Calculated properties

GW (G₀W₀@HSE06) predicts that beta-quartz germanium(IV) oxide has a calculated E_g (direct) of 7.243 eV. Experimentally, GeO2 (rutile, P42/mnm) has a band gap of 4.68 eV (10 K, optical absorption).
DFT (LDA) predicts that SnBr2 (P-3m1) has a calculated E_g (direct) of 1.813 eV. As measured, SnBr2 (Pnma) has a band gap of 3.4 eV (powder, 300 K, diffuse reflectance).
TPSSh gives AgC2N3 (Cmcm) a calculated E_g (direct) of 4.127 eV.
DD-RSH-CAM predicts that Al2SiSe (I-42d, no. 122) (at 4 gigapascals) has a calculated E_g (direct) of 1.875 eV.
DFT (LDA) predicts that C6H4ClBi3 (P-1) (remark: doubtful: the gap is so narrow that the bands may be crossed or inverted) has a calculated E_g (direct) of 0.273 eV.
hybrid DFT (HSE06) gives actinium sesquioxide (Ac2O3) (P-3m1, no. 164) ((0001) biaxial strain, ε = -3%) a calculated E_g (direct) of 5.316 eV, a hole effective mass m_h* harmonically averaged over directions of 1.049 m_0, an E_strained − E_unstrained of 24.52 meV atom⁻¹ and an average in-plane stress (tensile positive) of -7.402 GPa.
DSH predicts that C7H4NiO2S7 (C2/c, no. 15) (at 1 gigapascals) has a calculated E_g (direct) of 1.071 eV.
hybrid DFT (HSE06) predicts that B5PAs3Sb (R3m) (-1% biaxial strain in the (0001) plane) has a calculated E_g (direct) of 2.415 eV.
GW (G₀W₀@r²SCAN) gives 4H-ZnS (P63mc) (+1% biaxial strain in the (11-20) plane, other dimensions held) a calculated E_g (direct) of 3.400 eV and a median optical transition energy of 7.598 eV. When unstrained ZnS (4H, P63mc) is measured, the band gap is 3.85 eV.
DSH gives Na4SeO5 (I4, no. 79) a calculated E_g (direct) of 6.194 eV.
TASK predicts that zirconium triselenide (ZrSe3) (Cmcm, no. 63) (at 4.5 gigapascals) has a calculated E_g (direct) of 0.644 eV.
HSE06@PBE gives BaPbHf2O6 (Pmm2, no. 25) ([001]–[010] shear strain: +6.75%) a calculated E_g (direct) of 4.946 eV.